* PtNi2CuAl6 (P3m1), Cd substituting for Al (next to 6 Ni), 1 in 18: DFT (r2SCAN) (remark: doubtful) substitution energy E_sub 1.53 eV
* Zr5CN4 (R-3m, No. 166): MACE-MPA-0 (machine-learned potential) C44 166.0 GPa
* natisite-type Li2TiSiO5: DFT (PBE) calculated bandgap energy 3.38 eV
* CuPt-ordered GaP0.5As0.5, (11-20) face, 6.0 Å thick film: PBE+D3(BJ)+SOC calculated bandgap energy 0.42 eV [lab value: bulk GaP0.5As0.5 (alloy, F-43m): band gap = 2.0 eV (300 K)]
* Hg3SSeTe (P3m1, No. 156), (11-20) face, 4.5 Å thick film: hybrid DFT (HSE06) EA 3.92 eV
* Sc3BIn (R-3m, No. 166), N on the B site, sublattice concentration 1/7: DFT (r2SCAN) a 6.572 Å, unit cell dimension c 8.042 Å, mean dopant-site bond length (CN = 6) 2.270 Å, per-atom volume change ΔV/V0 -2.240 %
* ordered Ge0.8Sn0.1Si0.1 (Cm, No. 8): PET-MAD-S 1.6 (machine-learned potential) Hill shear modulus 36.49 GPa, E_VRH 91.25 GPa, highest phonon frequency at q = 0 for the cell used in the calculation 372.6 cm^-1, formation energy referenced to the Imm2 phases of Ge4Si and Ge4Sn 6.161 meV atom⁻¹, Poisson's ratio νH in the Hill approximation 0.250, Vickers hardness predicted by an empirical model 5.510 GPa
* CSi3 (P3m1, No. 156), As on the Si site (next to 1 C), sublattice concentration 1/27: TPSS density of states within about 0.4 eV of the Fermi energy 0.207 states/eV per atom